Calculated properties

Calculations on Zn3Pd2Sc in P6/mmm, #191 with hybrid DFT (HSE06) yield a bulk modulus B0 of 115 GPa.
In the lab, AgAlSe2 (I-42d) shows a band gap of 2.55 eV. With hybrid DFT (HSE06), we obtain for AgAlSe2 in R-3m a computed minimum direct energy gap of 2.246 eV.
With MS-B86bl, we obtain for neutral antisite scandium on the aluminum sublattice in Al3MoSc2 in R-3m, #166 (supercell size: 24 atoms, reference: pure elements) (remark: doubtful: it includes the strain energy of another functional's geometry) a defect formation enthalpy ΔHf of 1.78 eV.
Calculations on TlAsP2Se6 in P21 with hybrid DFT (HSE06) yield a cell length a of 6.852 Å, a unit-cell edge length b of 8.269 Å, a unit cell dimension c of 10.35 Å, a ρ of 4.626 g/cc, a mean distance to the closest neighbouring atom of 2.311 Å and a β angle of the conventional unit cell of 93.29 °.
In experiments on TiSrO3 (cubic perovskite, Pm-3m), the ionisation energy is 7.5 eV ((001) face, photoelectron spectroscopy). Calculations on a (11-20)-oriented surface of TiSrO3 in R-3, #148 (thickness t = 10.7 Å) with hybrid DFT (HSE06) yield an ionization potential (IP) of 6.70 eV.
Calculations on Al substituting for Zn in Zn2MnPN4 in Fmm2 (1 in 8) with r²SCAN+rVV10 (remark: doubtful) yield a total magnetic moment per cell of 0.001 μB and a maximum local spin moment of 3.651 μB.
With DFT-LDA, we obtain for HfZrMoIr in F-43m a volume per atom of 16.9 Å^3/atom.
With SG4, we obtain for Ge substituting for In in Mg2NbRh4In in P4/mmm (1 in 4) an energy of substitution of -0.19 eV.
With DFT-LDA, we obtain for a titanium-on-vanadium substitution (site 1 of 2) in Mo3V4 in R-3m, #166 (on 1 of 16 sublattice sites) (remark: doubtful: it includes the strain energy of another functional's geometry) an energy of substitution of 0.19 eV.
With DFT (r2SCAN), we obtain for the (11-20) surface of CsYSnCl6 in P312 (7.2 Å film) an ionization potential (IP) of 6.93 eV.
With HSE06+D3(BJ), we obtain for MoNbTaZrS8 in Pmm2, #25 a magnetization M of 0.06 Bohr magnetons per atom.
Calculations on Ni3Pd in R-3m, #166 with DFT (PBEsol) yield a C12 of 157.4 GPa, a C13 of 133.9 GPa, a C33 of 380.1 GPa, a C44 of 83.37 GPa, a maximum local spin moment of 0.711 μB and a Poisson's ratio (Hill) of 0.313.
Calculations on Ir3S8 in R-3 with DFT (r2SCAN) yield a computed energy band gap of 0.00 eV.
Calculations on an ultrathin sheet of Y2OBr2 in C2/m, #12 (1 monolayer) with r²SCAN+D3(BJ) yield an ionization potential (IP) of 4.33 eV.
With DFT (PBEsol), we obtain for NbIrCo4 in F-43m a DOS within ~0.4 eV of EF of 1.351 states/eV per atom, a spin polarization near the Fermi level of -46.93 % and a maximum local spin moment of 1.363 μB.
With DFT (PBEsol), we obtain for neutral interstitial mercury in HgFr2F6 in Fm-3m, #225 (supercell size: 36 atoms, reference: pure elements) a defect formation enthalpy ΔHf of -4.97 eV.